Simulation summary

1. AcLa$_4$ in R-3m, #166: PBEsol with the coupling to phonons linear specific heat coefficient 38.35 mJ/(mol K²)
2. HgPO₃Br in P2₁, #4: HSE06 calculated band gap E$_g$ 3.54 eV
3. TiMgCa$_3$N$_4$ in P-1, #2: r2SCAN volume per atom 14.6 Å3/atom
4. λ-Ta$_2$O$_5$: r2SCAN+rVV10 volume per atom 12.2 Å3/atom; vs measured: Ta2O5 (Pmmm): volume = 12.73 Å³/atom (diffraction)
5. Au$_2$YLi in Fm-3m, #225: r2SCAN volume per atom 19.9 Å3/atom
6. Rb$_3$F$_5$ in P4/mmm, #123: r2SCAN E$_{form}$ -2.20 eV atom⁻¹
7. Hg$_2$LuNaO$_4$ in C2/m, #12: PBEsol volume per atom 16.0 Å3/atom
8. Ta2Ru3RhB4 in P1: PBE lowest plasma frequency ω$_p$ along any direction 1.39 eV, largest principal plasma frequency 2.16 eV, rms group velocity of electrons at the Fermi energy 1.28 10⁵ m/s, ρλ figure of merit 20.4 10⁻¹⁶ Ω m², resistivity–mean free path product along the most favorable axis 14.6 10⁻¹⁶ Ω m², ρλ figure of merit along the least favorable axis 32.1 10⁻¹⁶ Ω m²
9. BiSI in P3m1, #156: a calculation of effective masses (r2SCAN on HSE06+D3's structure, without spin-orbit coupling) avg. m$_h$* 0.85 m_0, electron effective mass for density of states calculations 2.45 m_0, lightest principal electron mass 1.16 m_0, heaviest principal electron mass 1.61 m_0, energy separation to the next conduction band at the CBM 0.69 eV, hole DOS mass 3.71 m_0
10. Zr$_2$CO in R-3m, #166: phonons alone in PBEsol, at 300 K 300 K mean free path of conduction electrons 8.0 nm
11. CuAu-ordered AlGaAs$_2$ in P-4m2, #115: r2SCAN, of the electrons alone, at long wavelengths birefringence magnitude 0.003, index of refraction 3.109
12. AuAgSr$_2$Ge$_2$ in P-6m2, #187: r2SCAN largest local moment 0.09 Bohr magnetons, magnetization 0.04 T, spin polarization ratio at the Fermi energy (absolute value) 59 %, energy of the lowest non-ferromagnetic order relative to the ferromagnetic state 11 meV per magnetic atom
13. AlBaGe in P6$_3$/mmc, #194: rev-vdW-DF2 volume per atom 27.9 Å3/atom
14. Be$_3$Zr$_2$LuB$_3$ in P-6m2, #187: r2SCAN E$_{form}$ -0.52 eV atom⁻¹
15. Be$_2$Pt$_3$Ba in P6/mmm, #191: r2SCAN phonon-limited resistivity at 300 K along the most conductive direction (r2SCAN) 5.35 uOhm cm, resistivity anisotropy ρ$_{max}$/ρ$_{min}$ (r2SCAN) 3.82, r2SCAN electron-phonon resistivity at 77 K in the Ziman approximation 1.84 uOhm cm, temperature coefficient of resistivity (TCR) due to electron-phonon scattering at 300 K, calculated with r2SCAN 0.375 % per K, τ$_{Drude}$(300 K) 15.1 fs, ħω_p (r²SCAN) 5.55 eV
16. rhombohedral Rb$_{2}$KAu$_{3}$Sb$_{2}$ in R$\bar{3}$m: r2SCAN+rVV10 static dielectric constant κ 17.2
17. ThLi$_2$N$_2$ in P-3, #147: r2SCAN+rVV10 E$_{form}$ -1.25 eV atom⁻¹
18. Al$_2$Pt$_2$Th in I4/mmm, #139, wavelength: 633, thickness: 10: PBE, from the optical spectrum free-carrier plasma frequency ω$_p$ 5.43 eV
19. Al3PS3 in Cm: HSE06 calculated band gap E$_g$ 2.69 eV
20. Y$_2$P$_4$O$_{13}$ in C222$_1$, #20: HSE06 calculated minimum direct energy gap 7.61 eV
21. Pr$_4$O$_5$Se in Cm, #8: r2SCAN density 6.45 g cm⁻³
22. MoTaNaO$_6$ in R3, #146: r2SCAN calculated band gap E$_g$ 2.45 eV
23. TiHfO$_4$ in P2/c, #13, temperature: 300: Boltzmann equation in PET-MAD, on a structure that the potential relaxed and DFT didn't orientationally averaged κ$_{ph}$ at T = 300 K from the BTE with MLIP force constants 4.53 W m-1 K-1, lattice contribution to the thermal conductivity at 300 K, maximum over all directions (Boltzmann transport, machine-learnt potential) 5.58 W m-1 K-1, lattice thermal conductivity along the least conductive direction at 300 K (BTE, machine-learned potential) 3.40 W m-1 K-1, κ$_L$,max/κ$_L$,min at 300 K (MLIP, BTE) 1.64, direction-averaged LTC in the isotopically pure limit at 300 K (MLP-based phonon BTE) 4.54 W m-1 K-1, average fractional linewidth Γ/ω at T = 300 K from the phonon BTE with an ML potential 3.0 %
24. Cs$_6$HTe$_2$F in Fm-3m, #225: r2SCAN+rVV10 E$_{form}$ -1.43 eV atom⁻¹
25. LiBH4 in P42/nmc: r2SCAN E$_{form}$ -0.34 eV atom⁻¹; vs measured: LiBH4 (Pnma): formation enthalpy = -190.8 kJ/mol (298 K)
26. TcTiH in P4/mmm, #123: r2SCAN net spin moment 0.00 μB/atom
27. CuCoZr$_2$ in Fm-3m, #225: r2SCAN E$_{form}$ -0.20 eV atom⁻¹
28. Os$_2$LaGe$_2$ in I4/mmm, #139: r2SCAN+rVV10 E$_{form}$ -0.47 eV atom⁻¹
29. InBi$_2$Se$_4$Cl in R3m, #160: r2SCAN+rVV10, averaged at 300 K avg. m$_h$* 1.23 m_0
30. CsLiI2 in Cmc21: G0W0 from r2SCAN (with r2SCAN's spin-orbit coupling added) calculated E$_g$^dir (G0W0+SOC) 6.14 eV, calculated E$_g$,dir − E$_g$ (G0W0+SOC) 0.00 eV
31. La6CdPb in Fm-3m: r2SCAN volume per atom 32.9 Å3/atom
32. In$_2$K$_3$As$_3$ in Cmce, #64: HSE06 calculated band gap E$_g$ 1.43 eV